Computed values

PbSi2C2Sn (P3m1, No. 156)
functional: MACE-MPA-0 (machine-learned potential)
energy of formation: 0.51 eV/atom

lithium aluminum oxide (P41212, No. 92)
functional: SevenNet-0+D3(BJ) (machine-learned potential)
energy of formation: -2.82 eV/atom
experiment: formation enthalpy -1190 kJ/mol (298 K, Kubaschewski's thermochemical tables)

Cd5PbS3Se3 (Cm, No. 8)
functional: PBEsol
shortest distance from Pb to its first shell of neighbours: 2.741 Å
longest distance from Pb to its first shell of neighbours: 2.921 Å

SrBa2Si6N2O12 (P3, No. 143), at 12 GPa
functional: GLLB-SC
hole mass (harmonic mean over directions): 2.300 m_e

tin (R-3, No. 148)
functional: PBEsol
density of states within about 0.2 eV of the Fermi level: 0.201 states/eV per atom

HfTiCN (P4/mmm, No. 123), +0.5% biaxial strain in the (001) plane
functional: r²SCAN
density of states within about 0.2 eV of the Fermi level: 0.279 states/eV per atom
mean Fermi velocity: 7.029 10⁵ m/s

Li8SiO6 (P63cm), +3% shear strain between [11-20] and [1-100]
functional: PBEsol
calculated smallest direct gap: 4.521 eV

TiMoSe2Te2 (P-6m2), on the lattice of WMoSe2Te2
functional: optB88-vdW
density of states within about 0.2 eV of the Fermi level: 0.401 states/eV per atom

Ni3PdGe2Si2 (Pm, No. 6), at 10 GPa
functional: PBE
volume: 13.0 Å³/atom

Sn2ZrPtS4Se4, sheet, +1.5% uniaxial strain in its plane, at right angles to a shortest lattice vector
functional: PBEsol
ionization energy: 5.85 eV

Pd3Co2Fe2 (I4mm, No. 107)
functional: EAM (force field)
shear modulus (Hill average): 54.76 GPa
Young's modulus (Hill average): 149.1 GPa
elastic constant C11: 255.6 GPa
elastic constant C12: 124.3 GPa
elastic constant C13: 166.2 GPa
elastic constant C33: 193.6 GPa

Ta2Nb4C3 (P-3m1), -1.5% uniaxial strain along [1-100]
functional: PBEsol
remark: doubtful
density of states within about 0.2 eV of the Fermi level: 0.340 states/eV per atom

BaAg2TiSe4 (I222), -1% biaxial strain in the (010) plane
functional: PET-MAD-S 1.6 (machine-learned potential)
energy relative to the unstrained cell: 0.868 meV/atom
mean in-plane stress, positive in tension: -0.536 GPa

4H-silicon carbide
functional: LDA
remark: doubtful: it includes the strain energy of another functional's geometry
energy relative to the R3m structure: -596.1 meV/atom

GeSi3O8 (P2/m, No. 10), +3% biaxial strain in the (001) plane
functional: SevenNet-l3i5 (machine-learned potential)
energy relative to the unstrained cell: 23.45 meV/atom
mean in-plane stress, positive in tension: 14.80 GPa

WNbCN (Pmm2, No. 25), -1.5% biaxial strain in the (010) plane
functional: LDA
calculated band gap: 0.00 eV

Ti2W2SeTe7 (P3m1, No. 156)
functional: rev-vdW-DF2
density: 7.764 g/cm³
mean distance to the nearest neighbour: 2.729 Å
lattice constant a: 3.575 Å
lattice constant c: 27.73 Å
mean distance from the Ti site to its 6 nearest neighbours: 2.762 Å

TiBaSe2H2 (Pmm2, No. 25)
functional: PET-OMat-S (machine-learned potential)
remark: without LO-TO splitting
top optical phonon: 1390 cm-1

HfNbCN (P4/mmm), +1.5% biaxial strain in the (001) plane, other dimensions held
functional: PBE
density of states within about 0.2 eV of the Fermi level: 0.375 states/eV per atom
mean Fermi velocity: 7.599 10⁵ m/s
energy relative to the unstrained cell: 10.83 meV/atom
mean in-plane stress, positive in tension: 10.11 GPa

SrCaZr2O6 (Imm2)
functional: SevenNet-0+D3(BJ) (machine-learned potential)
lowest optical phonon at the zone centre (negative if imaginary): -54.60 cm⁻¹

ZrHf3N4 (Cmmm, No. 65), at 3 GPa
functional: PET-MAD-S 1.6 (machine-learned potential)
volume: 11.6 Å³/atom

PdS (P42/mmc), on the lattice of PtS
functional: PBE
lowest optical phonon at the zone centre (negative if imaginary): 108.7 cm⁻¹

w-aluminum nitride, -1.6% biaxial strain in the (10-10) plane
functional: MEAM (force field)
volume: 10.3 Å³/atom
experiment: unstrained AlN (P63mc): volume 10.43 Å³/atom (diffraction)

t-tellurium
functional: LDA
volume: 32.1 Å³/atom
experiment: volume 33.77 Å³/atom (diffraction)